- GaAl3N3P (P3m1, No. 156): r²SCAN+rVV10 (remark: without LO-TO splitting) maximum zone-center phonon frequency (no LO-TO splitting) 822 cm-1
- SrSnO3 (Cmcm, No. 63), -1.6% [100] uniaxial strain: CHGNet 0.3.0+D3(BJ) (machine-learned potential) V/N 13.3 Å³ per atom; vs observed: unstrained SrSnO3 (Pnma): volume = 13.07 Å³/atom (diffraction)
- ScNi2Al (P63/mmc, No. 194): HSE electronic density of states near the Fermi level (within about 0.2 eV) 0.567 states/eV per atom
- N3Cl (Cmc21, No. 36), P = 4 GPa: r²SCAN+D3(BJ) lowest zone-center optical phonon frequency (negative if imaginary) 93.49 cm-1